Computed values

Y6IrI10 [P-1]; r²SCAN+rVV10; magnetization 0.019 T
La2Co5AlB2 [P4/mbm]; DFT-r2SCAN; magnetization 0.059 T; spin polarization P at the Fermi energy 8 %
EuY2F8 [Cm]; DFT-r2SCAN; magnetization 0.56 T
Sr4FeIrO8 [Cmmm]; r²SCAN+U; magnetization 0.42 T; spin polarization P at the Fermi energy -100 %
C10H24CuN4O14 [P-1]; r²SCAN+rVV10; magnetization 0.026 T
CeNp5P6 [C2/m]; DFT-r2SCAN; magnetization 0.74 T; spin polarization P at the Fermi energy -42 %
La3Ag2In [P-3m1]; DFT-r2SCAN; magnetization 0.027 T; spin polarization P at the Fermi energy 28 %
Na3AgF6 [P21/c]; DFT-r2SCAN; magnetization 0.18 T
Li4RuSiO6 [C2]; DFT-r2SCAN; magnetization 0.23 T
Mn2CoGe [P4/mmm]; DFT-r2SCAN; magnetization 1.95 T; spin polarization P at the Fermi energy 39 %; vs measured: Mn2CoGe (F-43m): saturation moment per atom = 0.7475 μB (polycrystal, 5 K, SQUID)
RbCu2SnF8 [P-1]; DFT-r2SCAN; magnetization 0.062 T; spin polarization P at the Fermi energy -100 %
KEuCu2F8 [I422]; r²SCAN+U; magnetization 0.56 T
Ba2MgAl [Cmcm]; DFT-r2SCAN; magnetization 0.036 T; spin polarization P at the Fermi energy 19 %
Ce4NiOS6 [P63mc]; DFT-r2SCAN; magnetization 0.093 T; spin polarization P at the Fermi energy 100 %
Co2Rh3 [C2/m]; DFT-r2SCAN; magnetization 1.12 T; spin polarization P at the Fermi energy -21 %
Ni4Pd15Pt [P4/mmm]; DFT-r2SCAN; magnetization 0.39 T; spin polarization P at the Fermi energy -74 %